Computed values

Crystal	Symmetry	System	Theory	Remark	Result	experiment
KMnVF6	P312	-1% biaxial strain in the (0001) plane	HLE16	-	highest spin magnetic moment among all atomic sites 4.731 Bohr magnetons	-
titanium vanadium platinum sulfide (TiVPtS6)	Cm	-3% (010) biaxial strain, out-of-plane dimension fixed	DFT-LDA	-	highest spin magnetic moment among all atomic sites 0.774 Bohr magnetons; strain energy per atom 13.77 meV atom⁻¹; average in-plane stress (tensile positive) -4.730 GPa	-
CuV2O6	P-1	-1.6% biaxial strain in the (001) plane	PBEsol+SOC	-	highest spin magnetic moment among all atomic sites 0.563 Bohr magnetons; maximum on-site orbital magnetic moment (absolute value) 0.045 Bohr magnetons	CuV2O6 (P-1): ordered moment 0.72 μB (for Cu, assuming one of two possible magnetic structures, extrapolated to 0 K, by neutron diffraction, on a powder)
HNiOCl	Cm	parallel spin configuration	HSE06 hybrid DFT	-	highest spin magnetic moment among all atomic sites 1.682 Bohr magnetons	-
Tl2VI5Br	I4mm	-	MGGAC	-	highest spin magnetic moment among all atomic sites 1.352 Bohr magnetons	-
CuCoRhF6	P312	-	r²SCANh	-	highest spin magnetic moment among all atomic sites 2.778 Bohr magnetons	-
sodium molybdenum indium fluoride (NaMoIn2F6)	P4/mmm	P4/mmm ordering, 67% unlike pairs	GGA-PBEsol	-	highest spin magnetic moment among all atomic sites 2.412 Bohr magnetons; relative energy vs. Fm-3m ordering 65.35 meV atom⁻¹	-
manganese fluoride (MnF2)	I4/mmm	-	HSE06 hybrid DFT	-	highest spin magnetic moment among all atomic sites 4.577 Bohr magnetons	MnF2 (rutile, P42/mnm): ordered moment 5 μB (for Mn)
GdCo2Ge2	I4/mmm	+3% shear strain between [001] and [100]	r2SCAN meta-GGA	doubtful: the result may have an error that comes from the set-up or the analysis	highest spin magnetic moment among all atomic sites 7.154 Bohr magnetons	-
CsTlVF2Br4	I-4m2	-	DD-r²SCANH	-	highest spin magnetic moment among all atomic sites 1.010 Bohr magnetons	-
cobalt chloride (CoCl2)	Fm-3m	-	DFT-LDA	not the ground state	highest spin magnetic moment among all atomic sites 2.329 Bohr magnetons; total energy with respect to the R-3m structure 364.8 meV atom⁻¹	CoCl2 (rhombohedral, R-3m): ordered moment 3.1 μB (for Co, neutron diffraction)
Sr2RuFeO6	C2/m	+1% uniaxial strain along [100]	r2SCAN meta-GGA	-	highest spin magnetic moment among all atomic sites 3.994 Bohr magnetons; strain energy per atom 0.877 meV atom⁻¹; σ (uniaxial, tension positive) 2.340 GPa	-
RuIr2Co2 intermetallic	P-3m1	magnetic ordering: 120° spiral	DFT-LDA	-	highest spin magnetic moment among all atomic sites 1.012 Bohr magnetons; relative energy vs. the run started with all spins parallel 191.8 meV per Co atom	-
strontium gadolinium fluoride (SrGdF5)	P4/mmm	-	DSH	-	highest spin magnetic moment among all atomic sites 6.911 Bohr magnetons	-
U3O8	Cmmm	+0.75% biaxial strain in the (010) plane	GGA-PBEsol	-	highest spin magnetic moment among all atomic sites 0.620 Bohr magnetons; strain energy per atom 2.060 meV atom⁻¹; average in-plane stress (tensile positive) 2.754 GPa	-
β1-K2UF6	-	-	BEEF-vdW	-	highest spin magnetic moment among all atomic sites 1.975 Bohr magnetons	-
Mn3NbZn8 intermetallic	P3m1	pressurized to 15 GPa	DFT-LDA	doubtful: the result may owe much to the strain of another method's geometry	highest spin magnetic moment among all atomic sites 3.343 Bohr magnetons	-
NdOI	P4/nmm	-	mBEEF	-	highest spin magnetic moment among all atomic sites 2.863 Bohr magnetons	-
cobalt platinum bromide (CoPtBr6)	C2/m	ferromagnetic	B1WC	-	highest spin magnetic moment among all atomic sites 2.555 Bohr magnetons	-
H4NiNBr3	P6_3	-	r2SCAN meta-GGA	-	highest spin magnetic moment among all atomic sites 1.520 Bohr magnetons	-
FePd3 intermetallic	Pmmn	moments aligned ↑↑↓↓	SOGGA	-	highest spin magnetic moment among all atomic sites 3.207 Bohr magnetons; energy relative to the FM-initialized state 97.44 meV per Fe atom	FePd3 (ordered AuCu3 type, Pm-3m): ordered moment 2.73 μB (for Fe)
DyIBr	P2_1/m	-	HISS	-	highest spin magnetic moment among all atomic sites 4.005 Bohr magnetons	-
BaSrZrMnO6	F-43m	uud state	v2-sregTM	-	highest spin magnetic moment among all atomic sites 2.627 Bohr magnetons	-
Rb2KHoF6	I4/m	-	HSE06 hybrid DFT	-	highest spin magnetic moment among all atomic sites 3.928 Bohr magnetons	-
sodium lithium chromium fluoride (NaLi2CrF6)	R-3	-	GGA-PBEsol	-	highest spin magnetic moment among all atomic sites 2.798 Bohr magnetons	-
NiVO4	Imma	-2.4% biaxial strain in the (001) plane	HSE06 hybrid DFT	-	highest spin magnetic moment among all atomic sites 0.895 Bohr magnetons	-
OsHBr2Cl4	C2/m	ε_biax = -2% in the (100) plane	DFT-LDA	-	highest spin magnetic moment among all atomic sites 1.617 Bohr magnetons	-
calcium manganese arsenide (CaMnAs2)	I4/mmm	pressurized to 1.5 GPa	HSE06 hybrid DFT	-	highest spin magnetic moment among all atomic sites 3.834 Bohr magnetons	-
Sr2VGeO6	Fm-3m	shear strain of +2.25% between the [001] and [110] directions	HSE06 hybrid DFT	-	highest spin magnetic moment among all atomic sites 0.957 Bohr magnetons	-
CmS2	P2_1/m	[001] axis strained uniaxially by -1.6%	HSE06 hybrid DFT	-	highest spin magnetic moment among all atomic sites 6.766 Bohr magnetons	-
CrPTe3	C2/m	-	HSE06 hybrid DFT	-	highest spin magnetic moment among all atomic sites 3.280 Bohr magnetons	-
barium iron niobium oxide (Ba2FeNbO6)	Fm-3m	-	mBEEF	not the ground state	highest spin magnetic moment among all atomic sites 4.131 Bohr magnetons	-